First-principles data

Er₃CuGeS₇ [#173] by DFT-HSE06 (remark: 4f levels left out) → theoretical band gap 2.79 eV
LiTl₅O₈ [#216] by DFT-HSE06 → volume 14.7 Å3/atom
double perovskite Mn₂FeSbO₆ by r²SCAN+U → maximum local magnetic moment 4.20 μ_B, magnetisation μ0M 0.00 T, energy change from FM to the most stable non-FM ordering -39 meV per magnetic atom; vs experiment: Mn2FeSbO6 (ilmenite-type, Fe/Sb disordered, R-3): saturation moment per atom 0.435 μB (ceramic, 10 K, SQUID magnetometry)
TlSeS [#5] by r²SCAN+rVV10 → volume 26.8 Å3/atom
La5Ni4Cu2In11 [Cmmm] by DFT-r2SCAN → r2SCAN square-wire resistivity ρ (w = 8 nm, T = 300 K, any SOC correction included) 84.5 μΩ-cm, τ_Drude(300 K) 13.6 fs, phonon contribution to the resistivity at 77 K from Ziman's formula with the r2SCAN functional and any spin-orbit coupling (SOC) correction 17.83 μΩ-cm, unscreened plasma frequency ωp from the r²SCAN functional 2.03 eV, relative increase in electron-phonon resistivity with temperature at 300 K in r²SCAN (spin-orbit correction included, if any) 0.345 % per K, resistivity along the most resistive direction divided by that along the least resistive (r²SCAN, any spin-orbit correction included) 2.05
SnSbTe3 [P21/m] by r²SCAN+rVV10 → formation energy from the elements -0.17 eV atom⁻¹
zincochromite (ZnCr₂O₄) by Boltzmann equation in r²SCAN+U (remark: without scattering by spins) → lattice thermal conductivity anisotropy κ_max/κ_min at 300 K (r2SCAN+U, BTE) 1.00, minimum over directions of the lattice thermal conductivity κl at 300 K from Boltzmann transport using r2SCAN with a Hubbard U correction 46.54 W/mK, average lattice thermal conductivity at 300 K (r2SCAN+U) 46.5 W/mK
Ag2SiTe2Se [Cmc21] by DFT-r2SCAN → theoretical band gap 0.64 eV
Mg₃MnO₄ [#65] by r²SCAN+U → incompressibility 165 GPa
Pr₂Co₁₅Ga₂ [#166] by DFT-r2SCAN → volume 13.3 Å3/atom
BaTaF7 [Pa-3] by r²SCAN0 → magnetic moment per atom 0.00 μ_B/atom
KNa8Tl4 [I4/mmm] by DFT-r2SCAN → magnetic moment per atom 0.00 μ_B/atom